Computed values

Calculations on NbIrSi (space group P6̄2m) with DFT-HSE06 yield a calculated band gap Eg of 0.00 eV. With HISS, we obtain for HfZrTaTe₆ (space group Cm) a calculated band gap Eg of 0.00 eV. When GaSe (R3m) is measured, the band gap is 2.0 eV. With optB88-vdW, we obtain for 3R-GaSe a calculated band gap Eg of 0.94 eV. With DFT-PBEsol, we obtain for Cd₃Zn₃TeS₃Se₂ (space group Cm) a calculated band gap Eg of 0.72 eV. Calculations on Ta₅Pd₂ (space group I4/mmm) (+3.6% strain along [100], no Poisson relaxation) with DFT-PBEsol yield a calculated band gap Eg of 0.00 eV. With DFT-r2SCAN, we obtain for PrSCl (space group P4/nmm) (+3.6% shear deformation between [110] and [001]) a calculated band gap Eg of 0.64 eV. Calculations on Pd₅AuSn₃ (space group P6₃/mcm) (pressure: 5 GPa) with DFT-PBEsol yield a calculated band gap Eg of 0.00 eV. With DFT-HSE06, we obtain for Sc2ZrNiCu2Al3 (space group Amm2) a calculated band gap Eg of 0.00 eV. In the lab, unstrained Li3GaN2 (Ia-3) shows an optical gap of 4.15 eV (optical absorbance). With DFT-HSE06, we obtain for Li3GaN2 (space group Ia-3) (-1% biaxial strain in the (110) plane) a calculated band gap Eg of 3.76 eV. Calculations on AgCu (space group R-3m) (+0.75% uniaxial strain along [0001]) with r2SCAN+rVV10 yield a calculated band gap Eg of 0.00 eV. Calculations on Si₁₀H₁₆O₅ (space group P1) (pressure: 2 GPa) with DD-r2SCANH yield a calculated band gap Eg of 5.25 eV. With PBEsol0, we obtain for GaAl₆Sb₄As₃ (space group R3m) a calculated band gap Eg of 1.57 eV. Calculations on ZnAg₂C₂O₆ (space group P3̄) with r2SCAN+rVV10 yield a calculated band gap Eg of 2.00 eV. Calculations on BaO₄ (space group P2/m) (in the unit cell of SrO₄) with DFT (LDA) (remark: doubtful: a missing or small moment may come from starting with too little spin, or none) yield a calculated band gap Eg of 0.00 eV. With HSE06+SOC, we obtain for Cs₃ScF₆ (space group Fm3̄m) a calculated band gap Eg of 8.28 eV. Calculations on MgHgSe2 (space group Cc) with DFT-HSE06 yield a calculated band gap Eg of 1.52 eV.